Simulation summary

At the r2SCAN+rVV10 level, KF3 [Pnma, No. 62] shows a theoretical density of 2.67 g/cm³, a formation energy with respect to competing phases of -25 meV atom⁻¹ and a cohesive energy Ec of 2.51 eV per atom.

According to r2SCAN+U, Li2Co2VO8As [Amm2, No. 38] has a theoretical density of 4.28 g/cm³.

According to r2SCAN+rVV10, Ti2AlRbO6 [Cmcm, No. 63] has a formation enthalpy of -3.2 eV per atom.

According to DFT (PBE), SrI2O6 [C2/c, No. 15] has a magnetic moment of 0.0 Bohr magnetons per atom.

At the HSE06 hybrid DFT level, RhRb2H5 [P42nm, No. 102] shows a theoretical smallest direct gap of 3.18 eV.

At the r2SCAN+rVV10 level, ClF2 [P1, No. 1] shows a formation enthalpy of -0.6 eV per atom.

According to r2SCAN meta-GGA, Li7GdAg2 [C2/m] has a theoretical density of 3.52 g/cm³, a formation energy with respect to competing phases of 36 meV atom⁻¹, a cohesive energy Ec of 2.14 eV per atom and a density of states at the Fermi level of 0.47 per eV per atom.

According to r2SCAN meta-GGA, Cu2Sr3O4 [Amm2, No. 38] has a theoretical VBM–CBM gap of 1.9 eV.

At the r2SCAN meta-GGA level, CoBa2As2 [C2/m, No. 12] shows a mean atomic volume of 30 Å3/atom.

According to r2SCAN meta-GGA, PtTlO3 [Fd-3m, No. 227] has a mean atomic volume of 13 Å3/atom.

According to r2SCAN meta-GGA, RuBa2H6 [Fm-3m, No. 225] has a H2 release energy of 2.00 eV per molecule and a first-stage gravimetric H2 release capacity of 1.58 %.

According to r2SCAN meta-GGA, HfCoN [P4/nmm, No. 129] has a largest atom-resolved magnetic moment of 1.84 μ_B, a magnetisation μ0M of 0.56 T, a magnitude of the spin polarisation P at the Fermi energy of 49 % and a ferromagnetic stabilization energy relative to the lowest competing magnetic order of -0.1 meV per magnetic atom.

At the r2SCAN meta-GGA level, Co4S5 [I-4] shows a largest atom-resolved magnetic moment of 1.94 μ_B, a magnetisation μ0M of 0.00 T, a magnitude of the spin polarisation P at the Fermi energy of 0.0 % and a ferromagnetic stabilization energy relative to the lowest competing magnetic order of -154 meV per magnetic atom.

At the r2SCAN+U level, CsFeO2 [R-3c] shows a mean atomic volume of 19 Å3/atom.

At the r2SCAN+D4 level, AuTe2I [Pmma, No. 51] shows a theoretical density of 7.69 g/cm³, a formation energy with respect to competing phases of 5 meV atom⁻¹ and a density of states at the Fermi level of 0.08 per eV per atom.

According to HSEsol, LuCsSe2 [P63/mmc, No. 194] has a theoretical VBM–CBM gap of 2.6 eV.

According to r2SCAN meta-GGA, Mn2KSe2 [Fmmm, No. 69] has a formation enthalpy of -0.9 eV per atom.

According to r2SCAN+rVV10, Cd3In2S6 [P3m1] has a theoretical VBM–CBM gap of 1.0 eV.

According to r2SCAN meta-GGA, MnCa2Ge2 [I41/amd, No. 141] has a largest atom-resolved magnetic moment of 3.92 μ_B, a magnetisation μ0M of 0.01 T, a magnitude of the spin polarisation P at the Fermi energy of 35 % and a ferromagnetic stabilization energy relative to the lowest competing magnetic order of -297 meV per magnetic atom.

At the r2SCAN meta-GGA level, Li2EuYO4 [P21] shows a formation enthalpy of -2.9 eV per atom.

At the r2SCAN meta-GGA level, Ce2O2(CN2) [P-3m1] shows a mean atomic volume of 16 Å3/atom.

When CsSbF6 (R-3) is measured, the volume is 18.62 Å³/atom (diffraction). At the PBE0 level, CsSbF6 [P3m1, No. 156] shows a mean atomic volume of 24 Å3/atom.

According to r2SCAN+U, UYO4 [I41/amd, No. 141] (remark: the magnetic order is undecided) has a largest atom-resolved magnetic moment of 0.89 μ_B, a magnetisation μ0M of 0.15 T and a ferromagnetic stabilization energy relative to the lowest competing magnetic order of 0.0 meV per magnetic atom.

According to r2SCAN meta-GGA, Tl2Pt [I4/mcm, No. 140] has a magnetic moment of 0.0 Bohr magnetons per atom.

According to r2SCAN+rVV10, Tl3NbTe4 [I-43m] has a theoretical density of 7.13 g/cm³, a formation energy with respect to competing phases of 36 meV atom⁻¹ and a cohesive energy Ec of 3.36 eV per atom.

At the HSE06 hybrid DFT level, KSrNbTcO6 [F-43m] shows a formation enthalpy of -2.4 eV per atom.

According to DD-r2SCANH with spin-orbit coupling, Cu2WSe4 [I-42m] has a theoretical VBM–CBM gap of 2.1 eV.

According to r2SCAN+U, IrNiSr2O6 [R-3, No. 148] has a formation enthalpy of -2.0 eV per atom.

At the r2SCAN meta-GGA level, Ag2NaPS4 [I-42m, No. 121] shows a magnetic moment of 0.0 Bohr magnetons per atom.

As measured, HfBe2 (P6/mmm) has a density of 8.322 g/cm³ (X-ray density). At the r2SCAN meta-GGA level, HfBe2 [P6/mmm] shows a theoretical density of 8.33 g/cm³, a cohesive energy Ec of 4.85 eV per atom and a density of states at the Fermi level of 0.49 per eV per atom.

In experiments on Mn2CaO4 (orthorhombic, Pbcm), the ordered moment is 3.6 μB (for Mn, 4.2 K). According to r2SCAN+rVV10, Mn2CaO4 [Cmcm, No. 63] has a largest atom-resolved magnetic moment of 3.16 μ_B, a magnetisation μ0M of 0.00 T and a ferromagnetic stabilization energy relative to the lowest competing magnetic order of -30 meV per magnetic atom.

According to r2SCAN meta-GGA, SnK2Se3 [P-1, No. 2] has a magnetic moment of 0.0 Bohr magnetons per atom.